Calculated properties

- orthorhombic BaAg$_{2}$SnS$_{4}$ (#23): hybrid DFT (HSE06) theoretical least direct gap 2.10 eV, density 4.86 g/cm³, energy above competing phases -48 meV/atom; vs experimental value: density = 5.022 g/cm³ (orthorhombic, X-ray density)
- (11-20) hexagonal Zr$_{5}$RuSb$_{3}$ surface (#193): DFT (r2SCAN) surface energy 1.17 J/m2
- La6WO12 (R-3), (0001) surface: DFT (r2SCAN) surface energy 0.70 J/m2
- triclinic Li$_{6}$Ni$_{9}$(PO$_{4}$)$_{8}$ (#2): r2SCAN+U formation energy -2.20 eV/atom
- KMgIn3 (I-4m2): DFT (r2SCAN) volume 29.2 Å³/atom
- (10-14) hexagonal zinc metatitanate surface: r2SCAN+U surface energy 0.92 J/m2
- orthorhombic CrRh$_{6}$Ga$_{5}$ (#65): DFT (r2SCAN) (remark: the magnetic order is undecided) net magnetic moment 0.32 μB/atom
- (2 0 1) orthorhombic La$_{5}$Sn$_{2}$Ge surface (#55): r2SCAN+rVV10 work function 3.27 eV
- (0 1 0) orthorhombic TiMnB$_{3}$ surface (#63): DFT (r2SCAN) adsorption energy of whole H2O in r2SCAN -0.50 eV
- (11-20) trigonal Mg$_{4}$ZnSe$_{5}$ surface (#156): the study of adsorption in HSE06+D4 (starting from r2SCAN+rVV10's structures) adsorption energy of CO by HSE06+D4 -0.56 eV
- monoclinic Hf$_{2}$Cr$_{2}$C$_{3}$ (#12): DFT (r2SCAN) density 10.00 g/cm³, energy above competing phases 56 meV/atom, cohesive energy 6.64 eV/atom, states at Fermi level 0.35 per eV per atom
- rhombohedral BaSrO$_{2}$ (#166), interstitial cobalt atom: the study of a defect (r2SCAN, against HSE06's band edges) defect's formation energy in mid-gap, under the growth that favours it 1.90 eV, interstitial's formation energy in mid-gap, from its element 1.90 eV
- rhombohedral Mg$_{2}$SeS (#160): r2SCAN+rVV10 bulk modulus 55 GPa
- (2 0 -1) monoclinic Sb$_{2}$AsS$_{2}$ surface (#12): r2SCAN+rVV10 ionization energy 4.51 eV
- (0 4 1) orthorhombic CsBaI$_{3}$ surface (#63): r2SCAN+rVV10 (remark: perhaps lowered by a distortion) surface energy 0.26 J/m2
- monoclinic Sb$_{4}$Se$_{3}$S$_{3}$ (#11): DD-r2SCANH with spin-orbit coupling theoretical band gap 1.48 eV; vs experimental value: Sb4Se3S3 (alloy, Pnma): band gap = 1.33 eV (nanostructure, optical absorption)